FGaHfP$_{2}$ (Amm2) by PET-MAD-S 1.6+D3(BJ) (machine-learned potential) => volume 18.5 Å³ per atom
K$_{4}$Nb$_{3}$S$_{12}$Ta (R3m) by AM05 (remark: doubtful: it includes the strain energy of another functional's geometry) => energy of formation -1.04 eV per atom
BN (P$\bar{6}$m2) by HSE06 => theoretical band gap 5.62 eV [experimental value: optical gap = 6.04 eV (deep-UV cryogenic micro-photoluminescence of the exciton)]
BiSbTe$_{3}$ (R3m), sheet, 2 layers by PBE+D3(BJ) (remark: doubtful) => electron affinity 4.39 eV
NbS$_{4}$Sn (P$\bar{3}$m1), point defect Te$_{\mathrm{S}}$ (next to 3 Nb), 1 in 16 by LAK (remark: doubtful: it includes the strain energy of another functional's geometry) => substitution energy 1.05 eV
Co$_{2}$Mo$_{2}$NiSi$_{4}$ (P3m1), (11$\bar{2}$0) surface, 5.6 Å film by PBEsol => surface energy 2.08 J/m²
Al$_{4}$GaP$_{5}$ (I$\bar{4}$) by PBE => lowest optical phonon at the zone centre (negative if imaginary) 133.7 cm⁻¹
FeNiSe$_{2}$ (P$\bar{3}$m1) by MACE-MPA-0 (machine-learned potential) (remark: without LO-TO splitting) => top optical phonon 170 cm⁻¹